Crystal, Space group, System, Theory, Remark, Result, experiment
tetragonal WIr₄Al₃, P4/mmm, -, r²SCAN, -, density of states within about 0.2 eV of the Fermi energy 0.229 states/eV per atom, -
orthorhombic Sn₃Si₂, Imm2, +0.5% [010] uniaxial strain, r²SCAN, -, lowest q = 0 optical phonon frequency ν_opt (minus sign if imaginary) 39.75 cm-1, -
tetragonal Au₂CuIn, I4/mmm, -, PET-OMat-S (machine-learned potential), -, formation energy from the elements -0.1 eV/atom, -
cubic FeIrRhGe, F4̄3m, -, HISS, "doubtful: the cells may be in different spin or electronic states, so their differences needn't come from the stated change", lowest q = 0 optical phonon frequency ν_opt (minus sign if imaginary) -200.9 cm-1, -
tetragonal Ba₄PbO₅, I4, +2% (001) biaxial strain, PBEsol, -, calculated minimum direct energy gap 2.575 eV, -
trigonal Hg₃Al₃S₃IBr₂, P31m, -, r²SCAN, -, CBM effective mass 0.28 m0, -
hexagonal PrAuSi, P6₃mc, -, PBEsol, -, net magnetic moment μ 0.7 μB per atom, -
orthorhombic MgCu₅, Cmmm, -, EAM (force field), doubtful: it relaxed to a cell whose proportions differ from the given one's by over 8%; without LO-TO splitting, highest phonon wavenumber at q = 0 (without LO–TO splitting) 348 cm-1, -
Tl2CdGeS4, I-42m, -, r²SCAN, -, CBM effective mass 0.44 m0, -
tetragonal Cu₃Ga₂Al, P4/mmm, constrained to the Ni₃Ga₂Al lattice, PBEsol, -, ρ0λ along c 8.001 10⁻¹⁶ Ω m², -
Zn2SCl2, P-3m1, -, PBE0, -, calculated energy gap 3.2 eV, -
trigonal Mg₃Zn₃S₄Te₂, P3m1, -, MACE-MPA-0 (machine-learned potential), -, lowest q = 0 optical phonon frequency ν_opt (minus sign if imaginary) 17.05 cm-1, -
orthorhombic Hf₃PbC, Cmcm, -, HSE06, -, calculated energy gap 0.0 eV, -
monoclinic Na₃AgAu₂F₆, C2/m, -, PBEsol, -, transverse wave speed cT in a polycrystalline solid 1.357 km/s; elastic-constant Debye temperature TD 185.1 K, -
anatase HfO2, I41/amd, -1% uniaxial strain along [001], PBEsol, -, V/N 14 Å^3/atom, unstrained HfO2 (P21/c): volume = 11.53 Å³/atom (diffraction)
tetragonal AuPd₄, I4/mmm, -, MS-B86bl, -, density of states within about 0.2 eV of the Fermi energy 1.176 states/eV per atom, -
trigonal GaGeO₃, P3̄1m, -1.2% [112̄0] uniaxial strain, r²SCAN, -, V/N 12 Å^3/atom, -
tetragonal V₂Fe₃Al, P4/mmm, -, r²SCAN+rVV10, -, calculated energy gap 0.0 eV, -
PdCu4, I4/m, -, PBEsol, -, density of states within about 0.2 eV of the Fermi energy 0.325 states/eV per atom; VRH shear modulus G 53.71 GPa; VRH Young's modulus 146.2 GPa; elastic constant C11 234.8 GPa; elastic constant C12 135.9 GPa; elastic constant C13 156.7 GPa, -
monoclinic Y₂ScAg₃O₆, C2/m, -, r²SCAN, -, average Ag-site bond length (2 nearest neighbors) 2.064 Å, -
monoclinic AuInSe₄, C2/m, -, HSE06, doubtful: it relaxed to a cell whose proportions differ from the given one's by over 8%; without LO-TO splitting, highest phonon wavenumber at q = 0 (without LO–TO splitting) 233 cm-1, -
Ru4Zn3NiP4, P-43m, -, r²SCAN, -, V/N 14 Å^3/atom, -
BiSbS2O2, Cmcm, -, HSE06, doubtful: the cell and its end members may not have kept one structure, ΔE_mix vs. I4/mmm BiSO and I4/mmm SbSO -19.43 meV atom⁻¹, -
AgSn2, Fm-3m, +0.8% biaxial strain in the (111) plane, PET-OMAD-S (machine-learned potential), without LO-TO splitting, highest phonon wavenumber at q = 0 (without LO–TO splitting) 118 cm-1, -
monoclinic K₃GeSe₃, C2/m, -, PET-MAD-S 1.6 (machine-learned potential), -, formation energy from the elements -1.2 eV/atom, -
hexagonal NaAlSbH, P6₃mc, -, PBEsol, -, elastic constant C13 12.49 GPa; elastic constant C33 33.89 GPa; elastic constant C44 14.04 GPa; Poisson's ratio (Voigt–Reuss–Hill average) 0.233; polycrystalline P-wave velocity 4.055 km/s; transverse wave speed cT in a polycrystalline solid 2.393 km/s, -
cubic BaFeO₃, -, -, OFR2, -, net magnetic moment μ 0.7 μB per atom, "saturation moment per atom = 0.7 μB (cubic perovskite, powder, in a saturating field, magnetisation)"
tetragonal SrLa₂Se₂F₄, I4/mmm, -, SevenNet-0+D3(BJ) (machine-learned potential), -, bulk modulus B0 64 GPa, -
rhombohedral BaPdNiSi, R3m, constrained to the BaPdNiGa lattice, HSE06, -, calculated energy gap 0.0 eV, -
hexagonal Ti₆AgGe, P6̄m2, -, r²SCAN, doubtful, ab-plane electron-phonon resistivity at 300 K 86.60 uOhm cm; ρph(300 K) along c 161.7 uOhm cm; electron-phonon coupling strength λ 0.324; average distance an electron travels between collisions at 300 K 2.396 nm, -
cubic PdCu₄Sb, F4̄3m, -, r²SCAN+SOC, -, density of states within about 0.2 eV of the Fermi energy 0.387 states/eV per atom, -
hexagonal Ti₃Ir₂CoAl₃, P6̄2m, -, r²SCAN, -, formation energy from the elements -0.8 eV/atom, -